Calculated properties

With HSE06+D3, we obtain for Sn5S6Se4 in C2/m a calculated minimum direct band gap of 1.848 eV. In experiments on SnS1.2Se0.8 (alloy, P-3m1), the band gap is 1.71 eV (300 K, piezoreflectance).

Calculations on a MgHf2S4(1 1 0) slab in C2/m (thickness t = 10.2 Å) with HSE06 yield a calculated VBM–CBM gap of 0.00 eV.

Calculations on Hf4Ni4Bi3Sb in Fmm2 with r2SCAN (remark: doubtful: the average over energy may be far from the value at the Fermi level itself, and can even change the other way) yield a DOS within ~0.4 eV of EF of 0.544 states/eV per atom.

Calculations on the point defect N_O in K3FeO2 in P41212 (on 1 of 8 sublattice sites) with HSE06 yield a calculated energy gap between occupied and unoccupied states of 1.528 eV, a net spin magnetisation per cell of 11 Bohr magnetons and a maximum atom-resolved spin moment of 2.941 Bohr magnetons.

With HSE06+D3(BJ), we obtain for a neutral Mo vacancy (next to 6 S) in Mo2S3Te in P-3m1 (36-atom cell, from the pure elements) (remark: doubtful: it includes the strain energy of another functional's geometry) a ΔEf of 6.83 eV.

Calculations on Zr2Cu2Zn in P4/mbm with LDA yield a DOS within ~0.4 eV of EF of 0.934 states/eV per atom.

With r²SCAN+D3(BJ), we obtain for a sheet of Pt3TeS4Se in R3 (1 layer) (remark: doubtful) an EA of 3.97 eV.

Calculations on the point defect Sb_Si (next to 4 Mo, 3 Si and 3 Ti) in Ti4Mo2Si5 in C2/c (on 1 of 20 sublattice sites) with PBEsol yield a substitution energy of 1.84 eV.

With optB88-vdW, we obtain for the point defect Sn_Pd[0] (site 5 of 5) in TiPd12Sn3 in P4/mmm (32-atom cell, chemical potentials of the pure elements) (remark: doubtful: it includes the strain energy of another functional's geometry) a ΔEf of 1.82 eV.

Calculations on the point defect Ga_Sn (next to 3 Ag and 6 Lu) in LuAgSn in P31m (on 1 of 9 sublattice sites) with r2SCAN yield an a-axis length of 7.269 Å, a unit cell dimension c of 4.377 Å, a doped-site bond distance d_avg, averaged over the 9 nearest neighbours of 2.880 Å and a change in average atomic volume of -1.172 %.

Calculations on the point defect Cd_Al in purple plague (AuAl2) in Fm-3m (on 1 of 16 sublattice sites) with r2SCAN yield a substitution energy of 0.95 eV.

With HSE06, we obtain for the point defect Au_Ag in Ba3MgAg2 in P4/mmm (on 1 of 8 sublattice sites) a substitution energy of -0.87 eV.

Calculations on the point defect Va_Cd[0] (site 2 of 3) in Mg3Cd4ZnO8 in Pmm2 (32-atom cell, chemical potentials of the pure elements) with PBEsol yield a ΔEf of 3.39 eV.

With r2SCAN, we obtain for SrMgCu2Zn2 in P-3m1 a formation energy per atom of -0.17 eV/atom.

With HSEsol, we obtain for the (10-10) surface of Sc3Pt2Ag3 in P-62m (12.5 Å film) a DOS within ~0.2 eV of EF of 0.478 states/eV per atom.

With mBEEF, we obtain for a MgMnAu2(1 1 0) slab in P4/mmm (thickness t = 11.3 Å) a DOS within ~0.2 eV of EF of 0.372 states/eV per atom, a spin polarization near EF of -18.32 % and a maximum atom-resolved spin moment of 4.329 Bohr magnetons.

Calculations on a (001) slab of CdHfF6 (thickness ≈ 8 Å) with PBEsol yield an a-axis length of 5.960 Å, a mean nearest-neighbor separation of 2.016 Å and a thickness between the outermost atoms of 8.447 Å.

With HISS, we obtain for the (100) surface of TlHBr2 in I4/mcm (7.3 Å film) a calculated VBM–CBM gap of 4.14 eV.

Calculations on the (001) surface of Ir2Rh in I41/amd (22.9 Å film) with optB88-vdW yield an E_vac − EF of 5.50 eV.

Calculations on Nb4NiPt3Si8 in I-42m with r2SCAN yield a density ρ of 8.634 g cm⁻³, a mean nearest-neighbor separation of 2.532 Å, an a-axis length of 5.181 Å, a unit cell dimension c of 17.77 Å, an average distance d_avg from Ni to the 8 nearest atoms of 2.501 Å and an average distance d_avg from Pt to the 8 nearest atoms of 2.530 Å.

With r2SCAN, we obtain for F substituting for O (4-fold site) in Ba2Sc2O5 in Cm (1 in 20) (remark: doubtful: the cell, or its vacuum, may be too small for this result) a substitution energy of 0.43 eV.

Calculations on Ge8SSe6Te in P1 with PBEsol yield an a-axis length of 3.941 Å, a b of 6.989 Å and a unit cell dimension c of 13.57 Å.

Calculations on Ni3In7 in Im-3m with PBEsol yield a DOS within ~0.4 eV of EF of 0.290 states/eV per atom.

Calculations on a (10-10) slab of Na3Ba3As2Bi (slab thickness of about 7 Å, surface indexed in the ordered cell) with LDA yield an EA of 2.35 eV.